Simulation summary

| compound | space group | case | method | result | experiment |
|---|---|---|---|---|---|
| C1 N1 Nb1 Ta1 | Pmm2, no. 25 | W$_{Nb}$, 1 in 8 | PBE | DOS near E$_{F}$ (about ±0.4 eV) 0.486 states/eV per atom | - |
| tetragonal perovskite lead titanate | - | - | PBE | a-axis lattice constant 3.840 Å; unit-cell edge length c 4.762 Å | a = 3.896, c = 4.136 Å (tetragonal perovskite type) |
| Mg3F2Br4 | I4/mmm | (100) surface, 3.9 Å film | PBEsol | EA 4.14 eV | - |
| Ga2 In1 Sb3(010) surface | Imm2, no. 44 | 13.5 Å film | PBE | computed E$_{g}$^dir 0.467 eV | - |
| S1 Se1 Te1 Zn3 | P3m1, no. 156 | neutral V$_{Zn}$ (next to 1 S and 3 Se), 36-atom cell, from the pure elements | PBEsol | defect formation energy 2.84 eV | - |
| N6 Nb1 Ta5 | Pm, no. 6 | neutral V$_{N}$ (site 1 of 6), 24-atom cell, from the pure elements | PET-OMat-S (machine-learned potential) | defect formation energy 2.78 eV | - |
| altaite (lead telluride) | - | - | HSE03 | computed E$_{g}$ 0.90 eV | band gap = 0.31 eV (rock salt, 300 K) |
| Ge2 Ir1 Pd2 Pt1 Si2 | Pm, no. 6 | - | PBEsol | mean Pd–neighbor distance (10 nearest neighbors) 2.693 Å; mean Ir–neighbor distance (10 nearest neighbors) 2.668 Å | - |
| ordered PbHf$_{0.5}$Zr$_{0.5}$O$_{3}$ | R3m, no. 160 | - | SevenNet-0 (machine-learned potential) | c$_{44}$ 38.37 GPa; ν$_{H}$ 0.315; longitudinal sound velocity v$_{l}$ (polycrystalline) 4.675 km/s; transverse sound velocity v$_{t}$ of the polycrystalline aggregate 2.431 km/s; θ$_{D}$ from the mean sound velocity 328.7 K | - |
| Pt1 S3 Se1 Ta1 | P3m1, no. 156 | Cl$_{S}$ (site 2 of 3), 1 in 12 | rev-vdW-DF2 | DOS near E$_{F}$ (about ±0.4 eV) 0.411 states/eV per atom | - |
| cubic aluminum nitride(110) surface | F$\bar{4}$3m, no. 216 | 18.6 Å film | HSE06 | ionization energy 6.37 eV | AlN (P63mc): ionisation energy = 9.5 eV (air-exposed epitaxial film, unchanged after sputter and anneal, synchrotron ARUPS) |
| C4 Ta1 Zr3 | Pm$\bar{3}$m, no. 221 | - | r2SCAN+D3(BJ)-ATM | incompressibility 261 GPa | - |
| chalcopyrite silver indium selenide | I$\bar{4}$2d, no. 122 | - | r2SCAN+rVV10 | c$_{44}$ 16.34 GPa; ν$_{H}$ 0.396; longitudinal sound velocity v$_{l}$ (polycrystalline) 3.510 km/s; transverse sound velocity v$_{t}$ of the polycrystalline aggregate 1.459 km/s; θ$_{D}$ from the mean sound velocity 162.6 K | longitudinal speed of sound = 3.296 km/s (tetragonal chalcopyrite, ceramic, ultrasonic resonance interference), transverse speed of sound = 1.515 km/s (tetragonal chalcopyrite, ceramic, ultrasonic resonance interference), Debye temperature = 138 K (chalcopyrite, single crystal) |
| Sn3 Y1(111) surface | Pm$\bar{3}$m, no. 221 | 5.3 Å film | LDA | surface energy per unit area 0.70 J m-2 | - |
| NiZnAl4 | I422 | (100) surface, 15.1 Å film | PBEsol | computed E$_{g}$ 0.00 eV | - |
| CoPt2Ni | Pmmm | Al substituting for Ni, 12.5% Al | PBEsol | DOS near E$_{F}$ (about ±0.4 eV) 1.205 states/eV per atom; spin polarisation in the vicinity of the Fermi level -43.27 %; net μ$_{spin}$ per cell 24.77 μ_B; largest atomic spin magnetic moment 1.929 μ_B | - |